{"formula": "Hf₄AuSnN₂", "sg": "P6̄m2", "case": "neutral antisite hafnium on the gold sublattice (HfAu), calculated in a cell of 32 atoms", "xc": "HSE", "density of states within about 0.4 eV of the Fermi energy [states/eV per atom]": 0.343}
{"formula": "Nb₃Au₂", "sg": "I4/mmm", "case": "arsenic-on-gold substitution (AsAu), 1/10 substitution", "xc": "r²SCAN", "lattice parameter along the a axis [angstrom]": 3.400, "c lattice constant [angstrom]": 15.35, "average nearest-neighbor distance at the 14-coordinate dopant site [angstrom]": 3.066, "volumetric strain based on volume per atom [%]": 0.235}
{"formula": "MnRhSb(110) slab", "sg": "F4̄3m", "case": "film 8.5 angstroms in thickness", "xc": "WC", "density of states within about 0.2 eV of the Fermi energy [states/eV per atom]": 0.698, "spin polarization near the Fermi level [%]": -1.41, "largest atomic spin magnetic moment [Bohr magnetons]": 3.841}
{"formula": "Cd₅Sn₃Se₈", "sg": "R3̄m", "case": "neutral vacant tin site (VSn), calculated in a cell of 32 atoms", "xc": "r²SCAN", "density of states within about 0.4 eV of the Fermi energy [states/eV per atom]": 0.206}
{"formula": "chalcopyrite-type ZnGeP₂", "case": "copper-on-germanium substitution (CuGe), 1/8 substitution", "xc": "HSE", "remark": "doubtful: it includes the strain energy of another functional's geometry", "substitution energy E_sub [eV]": 2.82}
{"formula": "CaScPt2Al", "sg": "I-4m2", "case": "(100) surface, 8.3 Å film", "xc": "HSEsol", "density of states within about 0.2 eV of the Fermi energy [states/eV per atom]": 0.463}
{"formula": "YCu₂BiO₂Se₂", "sg": "P4mm", "case": "phosphorus-on-selenium substitution (PSe) (site 1 of 2), 1/8 substitution", "xc": "HSE", "remark": "doubtful", "net μ_spin per cell [Bohr magnetons]": 1}
{"formula": "Ba₂Au₄In₃Sb", "sg": "C222", "case": "gallium-on-indium substitution (GaIn) (5-fold site), 1/9 substitution", "xc": "r2SCAN+rVV10", "density of states within about 0.4 eV of the Fermi energy [states/eV per atom]": 0.492}
{"formula": "ScGe₂BiSe₅", "sg": "P3m1", "case": "lithium-on-germanium substitution (LiGe) (site 2 of 2), 1/8 substitution", "xc": "vdW-DF3-opt2", "remark": "doubtful: it includes the strain energy of another functional's geometry", "substitution energy E_sub [eV]": -1.44}
{"formula": "Nb₃Ru₄Cu", "sg": "I4/mmm", "case": "neutral vacant niobium site (VNb) (8-fold site), calculated in a cell of 32 atoms", "xc": "r²SCAN", "density of states within about 0.4 eV of the Fermi energy [states/eV per atom]": 0.517}
{"formula": "Mg₂CeSi₂", "sg": "P4/mmm", "xc": "GGA-PBEsol", "lattice parameter along the a axis [angstrom]": 4.165, "c lattice constant [angstrom]": 5.789, "observed": "a = 4.25, c = 5.765 Å (diffraction)"}
{"formula": "Ca2Pb", "sg": "Pnma", "case": "(100) surface, 14.7 Å film", "xc": "vdW-DF2", "VBM depth below vacuum [eV]": 3.15}
{"formula": "Ta₆VC₇", "sg": "R3̄m", "xc": "LDA (VWN)", "density of states within about 0.4 eV of the Fermi energy [states/eV per atom]": 0.361}
{"formula": "Ba₃Al₂GeSi(010) slab", "sg": "Imm2", "case": "film 12.5 angstroms in thickness", "xc": "r²SCAN", "mean distance to the closest neighbouring atom [angstrom]": 2.938, "distance between the top and bottom atomic planes of the slab [angstrom]": 10.48, "minimum atomic pair distance r_min [angstrom]": 2.519}
{"formula": "SrCuO₂", "sg": "Cmcm", "case": "niobium-on-copper substitution (NbCu), 1/8 substitution", "xc": "r2SCAN+SOC", "remark": "doubtful: it includes the strain energy of another functional's geometry", "substitution energy E_sub [eV]": -3.80}
{"formula": "Pt₄Ni₅", "case": "slab cut parallel to the (100) plane, around 8 Å thick, {110} surface in the parent cubic setting, substitutional Cu on the outermost Ni sites", "xc": "HSEsol", "computed bandgap energy [eV]": 0.00}
{"formula": "BiNO4", "sg": "Aem2", "case": "neutral O vacancy (site 1 of 3), 48-atom cell", "xc": "DD-r2SCANH", "computed widest DOS gap near the Fermi level E_F [eV]": 3.134, "computed HOMO-LUMO gap [eV]": 3.134}
{"formula": "HfNi₂As₂(112̄0) slab", "sg": "P3̄m1", "case": "film 7.9 angstroms in thickness", "xc": "vdW-DF-C09", "remark": "doubtful: it includes the strain energy of another functional's geometry", "surface formation energy [J/m²]": 1.64}
{"formula": "MoIn₂SbO₈", "sg": "Cmmm", "case": "neutral vacant oxygen site (VO) (next to 1 Mo), calculated in a cell of 24 atoms", "xc": "DFT-LDA", "remark": "not the ground state", "net μ_spin per cell [Bohr magnetons]": 0.000, "largest atomic spin magnetic moment [Bohr magnetons]": 0.000}
{"formula": "Lu₂Si₂O₇", "sg": "P4₁2₁2", "case": "neutral vacant oxygen site (VO) (site 3 of 4), 44-atom supercell, elemental reference states", "xc": "GGA-PBEsol", "E_form [eV]": 5.69}
{"formula": "L12 FePt₃", "case": "hafnium-on-platinum substitution (HfPt), 1/24 substitution", "xc": "PBEsol+DMFT", "remark": "not the ground state", "long-time d-shell moment in the paramagnet (maximum over sites) [Bohr magnetons]": 2.842, "max. d-shell μ_inst [Bohr magnetons]": 2.994}
{"formula": "La₂Pd₄P₃", "sg": "I4̄m2", "xc": "GGA-PBEsol", "remark": "without LO-TO splitting", "highest Γ-point phonon frequency [1/cm]": 382}
{"formula": "A15 Mo₃Pt", "xc": "r²SCAN", "compression modulus [GPa]": 285}
{"formula": "LiVF₆", "sg": "C2/m", "case": "oxygen-on-fluorine substitution (O_F) (site 2 of 2), 4.17% O doping", "xc": "AM05", "net μ_spin per cell [Bohr magnetons]": 1, "largest atomic spin magnetic moment [Bohr magnetons]": 0.868}
{"formula": "Ta2TiC3", "sg": "P-3m1", "case": "neutral Ta vacancy (site 2 of 2), 48-atom cell, from the pure elements", "xc": "HSE", "remark": "doubtful: it includes the strain energy of another functional's geometry", "E_form [eV]": 5.78}
{"formula": "HfTiGe", "sg": "P4/nmm", "case": "Nb substituting for Hf, 1 in 8", "xc": "TM", "remark": "doubtful: it includes the strain energy of another functional's geometry", "substitution energy E_sub [eV]": 0.47}
{"formula": "Bi₂InS₄I", "sg": "C2/m", "case": "antimony-on-sulfur substitution (SbS) (next to 1 Bi and 2 In), 1/24 substitution", "xc": "r²SCAN", "substitution energy E_sub [eV]": 2.51}
{"formula": "Rh3Si", "sg": "I4/mcm", "xc": "MACE-MPA-0 (machine-learned potential)", "compression modulus [GPa]": 231}
{"formula": "Gd₂Pd₂In(100) slab", "sg": "P4/mbm", "case": "film 3.8 angstroms in thickness", "xc": "HSE", "computed bandgap energy [eV]": 0.00}
{"formula": "PtAg₃(311) slab", "sg": "Pm3̄m", "case": "film 3.6 angstroms in thickness", "xc": "optB88-vdW", "electron work function [eV]": 4.59}
{"formula": "TlFeSe2", "sg": "C2/m", "case": "(100) surface, 10.3 Å film", "xc": "r2SCAN+SOC", "remark": "not the ground state; doubtful", "density of states within about 0.2 eV of the Fermi energy [states/eV per atom]": 0.776}
{"formula": "half-Heusler NaCdAs(110) slab", "case": "film 4.6 angstroms in thickness", "xc": "SCAN+rVV10", "electron affinity (EA) [eV]": 2.74}